Ta2TiS4 in C2/m, #12
functional: r2SCAN
bulk modulus: 110 GPa

AlLi3SiO5 in Pna2_1, #33
functional: r2SCAN
bulk modulus: 90 GPa

Co6Fe5Mn in Immm, #71
functional: r2SCAN
bulk modulus: 200 GPa

Bi2PtPd in P-3m1, #164
functional: r2SCAN
bulk modulus: 107 GPa

K2FeP2S6 in P21/c
functional: r2SCAN
bulk modulus: 18 GPa

Mg8Rh2Au in C2/m
functional: r2SCAN
bulk modulus: 66 GPa

LaY5Ag4 in P4/mmm
functional: r2SCAN
bulk modulus: 55 GPa

SnZrSi2O7 in C2, #5
functional: r2SCAN
bulk modulus: 122 GPa

MnMoAs2 in Pmn2_1, #31
functional: r2SCAN
bulk modulus: 119 GPa

Co2Mn in P-3m1, #164
functional: r2SCAN
bulk modulus: 162 GPa

K6CuSi2O8 in P-1
functional: r2SCAN
bulk modulus: 42 GPa

NiMg8 in I4/mmm, #139
functional: r2SCAN
bulk modulus: 43 GPa

La3MgAg2 in P4/mmm
functional: r2SCAN
bulk modulus: 46 GPa

Cd(C2H6OS)2(SCN)2 in P-1, #2
functional: r²SCAN+rVV10
bulk modulus: 15 GPa

Zn2MgAs2 in P-3m1, #164
functional: r2SCAN
bulk modulus: 70 GPa

AuMgLaSi2 in I-4m2, #119
functional: r2SCAN
bulk modulus: 92 GPa

Y3Si5 in Fdd2, #43
functional: r2SCAN
bulk modulus: 87 GPa

VRuPd in Cmc21
functional: r2SCAN
bulk modulus: 231 GPa

Zr4CoAu in P4/mcc
functional: r2SCAN
bulk modulus: 123 GPa

Ag4OF2 in C2/m, #12
functional: r2SCAN
bulk modulus: 82 GPa

C8H10CoN4O6S2 in P-1
functional: r²SCAN+rVV10
bulk modulus: 34 GPa

CoCs2S2 in Ibam, #72
functional: r²SCAN+rVV10
bulk modulus: 26 GPa

Ga2InAg3Se6 in I-4, #82
functional: r²SCAN+rVV10
bulk modulus: 57 GPa

Ge2SbSe3 in P2_1/m, #11
functional: r²SCAN+rVV10
bulk modulus: 25 GPa

Y3Pd12Bi in P4/mmm
functional: r2SCAN
bulk modulus: 140 GPa

Sn3NiLa in I4mm, #107
functional: r2SCAN
bulk modulus: 75 GPa

bismuth iron oxide (BiFeO3) in R3m, #160
functional: r²SCAN+U
bulk modulus: 103 GPa
measured: BiFeO3 (R3c): bulk modulus 100 GPa (powder, synchrotron XRD in a diamond anvil cell at room temperature)

YIrIn2 in Cmcm
functional: r2SCAN
bulk modulus: 104 GPa

Ni2Zr2Sb in P4/mbm, #127
functional: r2SCAN
bulk modulus: 146 GPa

AlInAg2Te4 in I-4, #82
functional: r²SCAN+rVV10
bulk modulus: 47 GPa

Ir3Rh2 in I4/mmm, #139
functional: r2SCAN
bulk modulus: 340 GPa

NiMgY in C2/m, #12
functional: r2SCAN
bulk modulus: 64 GPa